We ran GW (G0W0 from r2SCAN) on Mg8Ge8As12P3N in C2 (start: r²SCAN) and found that its calculated VBM–CBM gap is 1.70 eV.

We ran an optimally tuned hybrid (PBE-based) on Ag3TaS4 in P-43m and found that its optimally tuned short-range exact-exchange fraction is 23.7 % and its Wannier spread Ω of the orbital used for tuning is 2.31 Å².

We ran HSE06+D3 on Ge3Te2Se in P-3m1 and found that its ΔE_f is -0.10 eV per atom.

When Zn3P2S8 in P-4n2 is calculated with G0W0 from r2SCAN, the calculated QP gap at the G0W0 level is 4.04 eV. Measurements on it find a band gap of 3.12 eV (optical).

When a Co interstitial (Co(i)) in ordered Hg0.75Cd0.25Te in P-43m is calculated with the study of a defect (r2SCAN+rVV10, against HSE06's band edges), the defect formation energy at mid-gap under the most favorable growth conditions is 1.12 eV and the interstitial E_f at E_F = E_g/2 (elemental chemical potential) is 1.12 eV.

We ran the study of a defect (r2SCAN+rVV10, against HSE06's band edges) on Mg on Ga's site in InGa7Sb8 in F-43m and found that its defect formation energy at mid-gap under the most favorable growth conditions is 0.32 eV and its defect formation energy at mid-gap on the lowest-energy site under the most favorable growth conditions is 0.32 eV.

We ran DFT (r2SCAN) on the (001) surface of V2Pt3 in I4/mmm and found that its surface energy σ is 1.45 J m-2.

We ran DFT (r2SCAN) on a Zn interstitial (Zn(i)) in GaTi8N4 in I4/m and found that its voltage for inserting one zinc atom is -1.13 V, its volume occupied by a single inserted Zn atom is 14.1 Å³ and its change in total magnetic moment of the cell on adding one Zn atom is 0.00 μB.